DFT results

Calculations on a neutral Hf vacancy (V_{Hf}) in rhombohedral HfSc2Mg in #166 (36-atom cell) with DFT (PBEsol) (remark: doubtful: it relaxed to a cell whose proportions differ from the given one's by over 8%) yield a mean density of states in a window of roughly ±0.4 eV centred on E_F of 1.184 states/eV per atom.
With WC, we obtain for tetragonal CuPdV3 in #107 a mean density of states in a window of roughly ±0.4 eV centred on E_F of 0.924 states/eV per atom.
Calculations on a neutral O vacancy (V_{O}) in rhombohedral Sc8C3O in #166 (48-atom cell) with SOGGA yield a mean density of states in a window of roughly ±0.4 eV centred on E_F of 0.770 states/eV per atom.
Calculations on L10 PtNi with DFT (PBEsol) yield a mean density of states in a window of roughly ±0.4 eV centred on E_F of 1.511 states/eV per atom, a spin polarisation near the Fermi level of -32.31 %, a highest spin moment of any atom of 0.691 μ_B and an atomic orbital magnetic moment (most magnetic element) of 0.018 μ_B. Measurements on Ni0.5Pt0.5 (alloy, Fm-3m) find an ordered moment of 0.28 μB (for Ni, magnetic diffuse neutron scattering).
With r2SCAN+rVV10, we obtain for rhombohedral Mn3VTe8 in #166 a mean density of states in a window of roughly ±0.4 eV centred on E_F of 0.423 states/eV per atom, a spin polarisation near the Fermi level of 57.82 % and a highest spin moment of any atom of 3.681 μ_B.
Calculations on a Sn dopant on an As site (Sn_{As}) in tetragonal Fe2SrPAs in #107 (1 in 5) with hybrid DFT (HSE06) yield a mean density of states in a window of roughly ±0.4 eV centred on E_F of 0.292 states/eV per atom.
With hybrid DFT (HSE06), we obtain for a Ni dopant on an Al site (Ni_{Al}) (site 2 of 2) in rhombohedral Al2IrLa in #160 (1 in 16) a mean density of states in a window of roughly ±0.4 eV centred on E_F of 0.501 states/eV per atom.
Calculations on Pd4NiPt in P1 with DFT (r2SCAN) yield a mean density of states in a window of roughly ±0.4 eV centred on E_F of 1.072 states/eV per atom, a spin polarisation near the Fermi level of -34.53 % and a highest spin moment of any atom of 1.255 μ_B.